DFT results

According to optB88-vdW, a 2D sheet of WSTe (Pm) (layer count 1) has a ΔEf of -0.33 eV per atom.
According to GGA-PBE, a 2D sheet of In2GaSe3 (indium gallium selenide) (remark: doubtful: it includes the strain energy of another functional's geometry) has a ΔEf of -0.52 eV per atom.
According to GGA-PBE, L12 Cu3Au (Pm-3m) has a ΔEf of -0.04 eV per atom. Experiment gives it a formation enthalpy of -26.8 kJ/mol (L12).
According to PET-OMAD-S (machine-learned potential), Zr8CN7 (Fm-3m) has a ΔEf of -1.87 eV per atom.
According to AM05, Hf4Zr6AlVN12 (C2) (remark: doubtful: it includes the strain energy of another functional's geometry) has a ΔEf of -1.90 eV per atom.
At the MACE-MPA-0 (machine-learned potential) level, Ti2NbN3 (Immm) shows a ΔEf of -1.51 eV per atom.
At the GGA-PBE level, intermetallic Ni3Sn4 (C2/m) shows a ΔEf of -0.23 eV per atom. When it is measured, the formation enthalpy is -168 kJ/mol (solution calorimetry in liquid tin).
According to r²SCAN, Ba2SrSnHf4O12 (I4/mmm) has a ΔEf of -3.47 eV per atom.
According to GGA-PBE, Na2LiN3O6 (Imm2) has a ΔEf of -0.89 eV per atom.
According to PBE+rVV10L, WTiO4 (tungsten titanium oxide) (Cm) (remark: doubtful: it includes the strain energy of another functional's geometry) has a ΔEf of -2.42 eV per atom.
At the RPBE level, PbSiGe2 (Cm) shows a ΔEf of 0.19 eV per atom.
According to GGA-PBE, YTaC2 (yttrium tantalum carbide) (R-3m) (remark: doubtful: it includes the strain energy of another functional's geometry) has a ΔEf of -0.56 eV per atom.
According to optB88-vdW, Hf2ZrC3 (Immm) (remark: doubtful: it includes the strain energy of another functional's geometry) has a ΔEf of -1.07 eV per atom.
At the GGA-PBEsol level, ZrW3O8 (zirconium tungsten oxide) (P1) shows a ΔEf of -2.13 eV per atom.
According to GGA-PBEsol, YAgTi2O6 (yttrium silver titanium oxide) (Pmn21) has a ΔEf of -2.81 eV per atom.
According to SevenNet-0+D3(BJ) (machine-learned potential), Li4H3ZnN3 (Imm2) has a ΔEf of -0.58 eV per atom.
At the MACE-MPA-0 (machine-learned potential) level, Si3GeO8 (C2) shows a ΔEf of -2.68 eV per atom.
At the r2SCAN+rVV10 level, GeCrTe3 (R-3) (remark: doubtful: it includes the strain energy of another functional's geometry) shows a ΔEf of -0.28 eV per atom.
At the GGA-PBEsol level, ScNbO4 (scandium niobium oxide) (I41/a) (remark: doubtful: it includes the strain energy of another functional's geometry) shows a ΔEf of -3.16 eV per atom.
According to r2SCAN+rVV10, a 2D sheet of BiSbTe3 (P2/m) (layer count 1) (remark: doubtful: it includes the strain energy of another functional's geometry) has a ΔEf of -0.14 eV per atom.
According to PBE+D3(BJ), SnGeS4 (I-4) (remark: doubtful: it includes the strain energy of another functional's geometry) has a ΔEf of -0.42 eV per atom.
According to MACE-MPA-0 (machine-learned potential), TaNb2C3 (tantalum niobium carbide) (Immm) has a ΔEf of -0.58 eV per atom.
At the r²SCAN level, W2MoSi6 (tungsten molybdenum silicide) (C2/m) (remark: doubtful: it includes the strain energy of another functional's geometry) shows a ΔEf of -0.35 eV per atom.
At the GGA-PBEsol level, KTiZr2O6 (potassium titanium zirconium oxide) (Amm2) shows a ΔEf of -2.82 eV per atom.